crystal; space group; case; functional; remark; result; observed
TlAc3O6; Cmc2_1, #36; -; r2SCAN; -; compression modulus 104 GPa; -
beta-V2O5; -; -; r²SCAN+D4; -; net spin moment 0.00 μB/atom; -
Ra3Mo2O9; R-3c, #167; -; HSE06; -; calculated Eg^dir 4.25 eV; -
Zr3GeO8; P-43m, #215; -; r2SCAN; -; "crystallographic density Dx 6.06 g/cm³; E_hull (compound itself excluded from the hull) -3 meV atom⁻¹; crystal binding energy relative to isolated atoms 6.91 eV/atom"; -
Mg3SeS2; Cc; -; HSE06; -; calculated band gap Eg 4.10 eV; -
Sc7Ga2Te2; Imm2; wavelength: 633, thickness: 10; PBEsol, for the best-conducting or the mean polarisation; above a zero of ε1 at 0.59 eV that is too damped to count; lowest plasmon energy (best-conducting or mean polarization) 14.62 eV; -
TaSbO4; P-1; -; r2SCAN; -; volume per atom 13.8 Å^3/atom; TaSbO4 (Pnna): volume 13.37 Å³/atom (diffraction)
Ba3Nb5O15(110) surface; P4/mbm, #127; -; r2SCAN; -; surface energy σ 1.02 J/m2; -
Y3Pd2(21-31) surface; R-3, #148; -; LDA; -; work function Φ 3.59 eV; -
Sc4CoPt; I422; (101) surface; r2SCAN; -; work function Φ 2.95 eV; -
MgGeAs2; I-42d, #122; bands: hse06, direction: fastest, kelvin: 300, field: 100, length: 50, height: 0.5; ensemble Monte Carlo (on r²SCAN's valleys corrected by HSE06, with an input set by hand); with an input chosen by hand; "peak electron drift velocity 1.73 10⁷ cm/s; applied field needed to bring electrons to 90% of their highest drift velocity 7.1 kV/cm; electron peak-velocity field 9.8 kV/cm; percentage fall in electron velocity from its maximum on doubling the field 41 %; v_drift (electrons, F = 100 kV/cm) 0.42 10⁷ cm/s; average carrier energy for electrons under a 100 kV/cm applied field 0.554 eV"; -
Y2Ge5; Pmmn, #59; -; r2SCAN; -; net spin moment 0.00 μB/atom; -
PtSi3P2; P1, #1; -; r2SCAN; -; net spin moment 0.00 μB/atom; -
RhHgTl3; C2/m; -; r²SCAN+rVV10; -; volume per atom 23.7 Å^3/atom; -
MnFeSiO4; Pnma; temperature: 300; Boltzmann equation in r²SCAN+U; -; "average phonon linewidth-to-frequency ratio at room temperature from the Boltzmann transport equation with r2SCAN+U 3.49 %; relative contribution of phonon coherences to the lattice thermal conductivity at room temperature (BTE, r2SCAN+U) 15.17 %"; -
Ag2MgSiTe4(001) surface; I-42m, #121; -; r2SCAN; -; surface energy σ 0.23 J/m2; -
Ag2HgSiTe3Se; P1, #1; wavelength: 940, thickness: 600, diameter: 5, bias: 1.2, gap: HSE06, bands: hse06; HSE06, with r²SCAN's spin-orbit correction; -; calculated bandgap of the photodiode absorber 1.43 eV; -
Sr2Ti3O8; C2/m, #12; -; r²SCAN+U; -; "crystallographic density Dx 4.27 g/cm³; E_hull (compound itself excluded from the hull) 43 meV atom⁻¹"; -
Zr6FeGa2; P-62m; -; PBEsol; -; formation energy per atom -0.41 eV/atom; -
La3Pd4Zn4; Immm, #71; -; r2SCAN; -; formation energy per atom -0.72 eV/atom; -
1T-Li2NiO2; -; -; r²SCAN+U; -; "crystallographic density Dx 4.18 g/cm³; E_hull (compound itself excluded from the hull) 0 meV atom⁻¹"; -
Hf4PdCu; P4/mmm; -; r2SCAN; -; "crystallographic density Dx 12.93 g/cm³; E_hull (compound itself excluded from the hull) 6 meV atom⁻¹; crystal binding energy relative to isolated atoms 5.90 eV/atom; density of states at the Fermi level 0.59 per eV per atom"; -
Be2Si2AsP3; C2, #5; -; r2SCAN; -; formation energy per atom -0.41 eV/atom; -
Y3Ti2N4; C2/m; (31-2) surface; r2SCAN; -; work function Φ 2.64 eV; -